Mo2 S2 Se4 Sn1 (P3m1)
functional: rev-vdW-DF2
enthalpy of formation: -0.4 eV atom⁻¹

Mg5HgSSe5 (R3)
functional: GGA-PBEsol
enthalpy of formation: -1.1 eV atom⁻¹

AlOCl, sheet
functional: HSEsol
computed energy gap: 7.4 eV

Al1 Ga1 Sb5 Sc3 (Imm2)
functional: GGA-PBEsol
m_e*: 0.26 m0

C1 Pb2 Si1 (R3m)
functional: LDA
mean density of states in a window of roughly ±0.2 eV centred on E_F: 0.300 states/eV per atom

ordered Mg0.5Cd0.5S0.5Te0.5 (Amm2)
functional: HSE06
remark: doubtful: it includes the strain energy of another functional's geometry
enthalpy of formation: -0.8 eV atom⁻¹

Bi1 Ge1 Li1 Te3 (P3m1)
functional: HSE06
C33: 46.14 GPa
C44: 8.04 GPa
ν (Hill average): 0.302
polycrystalline longitudinal elastic wave velocity v_l: 2.853 km s⁻¹
aggregate shear-wave velocity V_S: 1.518 km s⁻¹
θ_D from the mean sound velocity: 164.9 K

Ba2OHI (P-1), P-1 order with 43% unlike pairs
functional: r²SCAN
energy relative to the ordered C2/m structure: -5.174 meV/atom

ordered Sc0.4In0.2Ga0.4N (P-1), P-1 order with 56% unlike pairs
functional: GGA-PBEsol
m_e*: 0.56 m0

LaPdSn2 (Cmcm)
functional: r²SCAN
cell volume per atom: 25 Å^3/atom

Ca2 Hf1 O4 (I4/mmm)
functional: HSE06
computed energy gap: 5.1 eV

Y4BiTe3 (P2/c)
functional: EV93
mean density of states in a window of roughly ±0.4 eV centred on E_F: 0.529 states/eV per atom

In1 N6 Sc5 (P2/m)
functional: PET-MAD-S 1.6 (machine-learned potential)
lowest ω_opt(Γ) (< 0 if imaginary): 136.0 1/cm

In1 La1 S2 (R-3m), +3% biaxial strain in the (0001) plane
functional: r²SCAN
remark: doubtful
m_e*: 0.90 m0

ordered Ga0.6Al0.4P0.8Sb0.2 (Imm2)
functional: SCAN
computed lowest direct bandgap: 1.050 eV

Sr2Ti3O8 (C2/m)
functional: TPSS
cell volume per atom: 14 Å^3/atom

Co1 Fe5 Ge1 Mn1 (Cm)
functional: GGA-PBEsol
mean density of states in a window of roughly ±0.4 eV centred on E_F: 1.033 states/eV per atom
spin polarization ratio near the Fermi energy: 6.11 %
maximum atom-resolved spin moment: 2.395 μ_B
energy relative to the ordered Pm structure: 4.578 meV/atom

F6 K2 Li1 (P-62m)
functional: LAK
remark: doubtful: a missing or small moment may come from starting with too little spin, or none
mean density of states in a window of roughly ±0.2 eV centred on E_F: 1.773 states/eV per atom

vanadium pentoxide (Pbam), +1.5% shear strain between [010] and [001]
functional: r²SCAN
m_e*: 1.01 m0

Be1 Cd1 Hg1 Te3 (P3m1)
functional: SCAN
computed lowest direct bandgap: 0.560 eV

CdHgZn6Te8 (Cm)
functional: HSE06
computed energy gap: 1.5 eV

okayamalite (Ca2B2SiO7)
functional: r²SCAN
cell volume per atom: 10 Å^3/atom
observed: volume 10.19 Å³/atom (diffraction)

ordered In0.2Al0.8As0.2Sb0.8 (I-4), at 1 GPa
functional: PET-OMat-S (machine-learned potential)
shear modulus (VRH average): 27.04 GPa
Hill-averaged Young's modulus: 69.46 GPa
C11: 83.61 GPa
C12: 35.31 GPa
C13: 41.81 GPa
C33: 78.81 GPa

Au1 Ca2 I1 O2 (R-3m)
functional: r²SCAN
enthalpy of formation: -2.1 eV atom⁻¹